Computed values

DFT (PBE) run on Ba₂YCu₅S₆ (C2/m), +1.5% biaxial strain in the (100) plane finished: calculated lowest direct band-gap energy E_dir = 1.148 eV
DFT (PBEsol) run on ZrVSe₄ (Pc), -3.6% biaxial strain in the (001) plane finished: DOS near EF (about ±0.4 eV) = 0.367 states/eV per atom, DOS spin polarization near EF = 62.87 %, highest spin moment of any atom = 1.099 Bohr magnetons, E_strain = 21.66 meV/atom, average in-plane stress (tensile positive) = -4.603 GPa
DFT (LDA) run on HgPb₃STe₃ (Pmm2) (remark: doubtful: the gap is so narrow that the bands may be inverted) finished: effective mass of electrons = 0.14 m_e
DFT (r2SCAN) run on CuAl (R-3m) finished: elastic modulus C13 = 67.32 GPa, elastic modulus C33 = 288.1 GPa, elastic modulus C44 = 53.41 GPa, Poisson's ratio (Voigt–Reuss–Hill average) = 0.323, aggregate compressional wave velocity VP = 5.803 km/s, isotropic aggregate VS = 2.966 km/s
DFT (r2SCAN) run on Hf₃Zr₃Al₆C₁₀ (P3m1), +3% biaxial strain in the (11-20) plane finished: lattice parameter a = 3.396 angstrom, lattice parameter c = 28.31 angstrom, crystal density = 6.550 g/cm^3, mean NN distance = 2.154 angstrom, shortest Zr–X distance (X in the first shell) = 2.315 angstrom, longest Zr bond length in the first coordination shell = 2.603 angstrom
PET-OMAD-S (machine-learned potential) run on Ge3Si7 (Imm2) (remark: without LO-TO splitting) finished: maximum zone-center phonon frequency (no LO-TO splitting) = 486 cm^-1 [experimental value: Ge3Si7 (alloy, Fd-3m): highest zone-centre phonon = 499 cm⁻¹ (film, Raman)]
DFT (PBEsol) run on VCuCl₂F (P2/m) (remark: not the ground state) finished: DOS near EF (about ±0.2 eV) = 0.414 states/eV per atom, DOS spin polarization near EF = 99.95 %, highest spin moment of any atom = 2.460 Bohr magnetons
PET-OMAD-S (machine-learned potential) run on rock-salt ZrAs finished: volume per atom = 19.7 Å^3/atom [experimental value: ZrAs (P63/mmc): volume = 20.16 Å³/atom (diffraction)]